Calculated properties

crystal & space group & case & theory & remark & result & experimental value \\
\hline
thorite (thorium(IV) silicate) & - & O$_{i}^{0}$ center, 36-atom cell & r2SCAN meta-GGA & - & calculated largest energy gap near the Fermi level 5.012 eV; calculated E$_{gap}$ (HOMO-LUMO) 5.012 eV & - \\
SnSi$_{5}$C$_{6}$ & Cm & P$_{C}$ center (site 4 of 6), 1 in 12 & r2SCAN meta-GGA & - & calculated largest energy gap near the Fermi level 1.976 eV; calculated E$_{gap}$ (HOMO-LUMO) 0.000 eV & - \\
AlGa$_{3}$In$_{4}$N$_{8}$ & P3m1 & - & HSE06@PBE & - & calculated largest energy gap near the Fermi level 1.160 eV; calculated E$_{gap}$ (HOMO-LUMO) 1.160 eV & - \\
GaInP$_{2}$ & Pmn2$_{1}$ & under -2.25% of biaxial strain in the (001) plane & PBE+D3(BJ) & - & calculated largest energy gap near the Fermi level 0.838 eV; calculated E$_{gap}$ (HOMO-LUMO) 0.838 eV & unstrained GaInP2 (alloy, F-43m): band gap 1.9 eV (295 K) \\
SiGe & P3m1 & P$_{Ge}$ center, 1 in 18 & HSE06 hybrid DFT & - & calculated largest energy gap near the Fermi level 0.425 eV; total spin moment m$_{s}$ of the cell 1 Bohr magnetons; largest local magnetic moment (spin contribution) 0.075 Bohr magnetons & Si0.5Ge0.5 (alloy, amorphous): optical gap 1.45 eV (film, hydrogenated a-Si,Ge:H, about 50 at.% Ge, glow discharge, Tauc plot) \\
Al$_{4}$P$_{3}$As & I$\bar{4}$2m & C$_{As}$ center, under -0.5% of biaxial strain in the (001) plane, 1 in 4 & DFT-LDA & - & calculated largest energy gap near the Fermi level 1.172 eV; calculated E$_{gap}$ (HOMO-LUMO) 0.000 eV & - \\
Cd$_{4}$Te$_{3}$Se & P$\bar{4}$3m & - & DFT (PBE) & - & calculated largest energy gap near the Fermi level 0.477 eV; calculated E$_{gap}$ (HOMO-LUMO) 0.477 eV & - \\
Ag$_{2}$ReCl$_{6}$ & R$\bar{3}$ & - & HSE06 hybrid DFT & doubtful & calculated largest energy gap near the Fermi level 2.066 eV; calculated E$_{gap}$ (HOMO-LUMO) 2.066 eV; largest local magnetic moment (spin contribution) 1.873 Bohr magnetons & - \\